According to DFT-PBEsol, ZnAu2Al in P4/mmm has a volume of 16 Å³ per atom.
At the SCAN level, ordered Ti2In0.5Al0.5C in P-6m2 shows a volume of 14 Å³ per atom.
At the GAM level, Sc3Au2Sn3 in P-62m shows a volume of 22 Å³ per atom.
At the LAK level, ordered Al0.5Ga0.5P in Pmn21 shows a volume of 21 Å³ per atom.
At the DFT-r2SCAN level, Hg3MoN4 in Pmn21 shows a volume of 16 Å³ per atom.
According to SCAN, AlB2-type tantalum diboride (+2.4% isotropic strain within the (10-10) plane) has a volume of 9 Å³ per atom. When unstrained TaB2 (P6/mmm) is measured, the volume is 8.90 Å³/atom (diffraction).
According to r2SCAN+D3(BJ), ZrTi2Se6 in R-3 (+4.5% isotropic strain within the (0001) plane) has a volume of 25 Å³ per atom.
According to DFT-PBEsol, Ti3MoSi2 in Fmm2 (+1% uniaxial strain along [010]) has a volume of 15 Å³ per atom.